Simulation summary

## HfTaSe2Te2 in P-3m1
optB88-vdW results
average DOS within approximately ±0.2 eV of the Fermi level: 0.482 states/eV per atom

## V3Ir5 in Amm2
MS-PBEl results
average DOS within approximately ±0.2 eV of the Fermi level: 0.733 states/eV per atom

## Pt (platinum), +0.75% (111) biaxial strain
r2SCAN+SOC results
average DOS within approximately ±0.2 eV of the Fermi level: 1.586 states/eV per atom
⟨vF⟩: 4.076 10⁵ m/s
Drude ħω_p (rms average over x, y and z): 7.510 eV
ab-plane unscreened plasma frequency: 7.386 eV
bare c-axis plasma frequency ωp,c: 7.752 eV
direction-averaged ρλ: 4.425 10⁻¹⁶ Ω m²
measured: unstrained Pt (Fm-3m): plasma energy 5.15 eV (Drude fit by eye to infrared optical constants), plasma energy 6.6 eV (300 K, infrared Drude fit)

## Ni2InAuSn2 in P-4m2
r2SCAN meta-GGA results
average DOS within approximately ±0.2 eV of the Fermi level: 0.456 states/eV per atom

## Hf4PdAl in I422, No. 97
mBEEF results
average DOS within approximately ±0.2 eV of the Fermi level: 0.995 states/eV per atom

## AlC2 in P6/mmm, on the lattice of AlB2
DFT-LDA results
average DOS within approximately ±0.2 eV of the Fermi level: 0.429 states/eV per atom
⟨vF⟩: 8.491 10⁵ m/s

## Rh5Pt in P4/mmm, No. 123, using the Pd5Pt cell parameters
MN12-L results
average DOS within approximately ±0.2 eV of the Fermi level: 1.252 states/eV per atom

## Y2RuP in Amm2, No. 38
r2SCAN meta-GGA results
average DOS within approximately ±0.2 eV of the Fermi level: 0.503 states/eV per atom
⟨vF⟩: 3.413 10⁵ m/s
Drude ħω_p (rms average over x, y and z): 2.889 eV
direction-averaged ρλ: 23.25 10⁻¹⁶ Ω m²